Benchmark for CaMgSi2O6 (C2/c)

Mean speed of sound. Calculations give 4.37 km/s with DFT-r2SCAN. In the lab it is 4.989 km/s (measured elastic constants).

Bulk modulus. Calculations give 79.7 GPa with DFT-r2SCAN. In the lab it is 113 GPa (clinopyroxene, elasticity measurement), 114 GPa (298 K, adiabatic) and 111.2 GPa (diopside).

Shear modulus. Calculations give 44.3 GPa with DFT-r2SCAN. In the lab it is 64.9 GPa (diopside, single crystal, 298 K, isotropic aggregate value) and 67 GPa (Ca-pyroxene).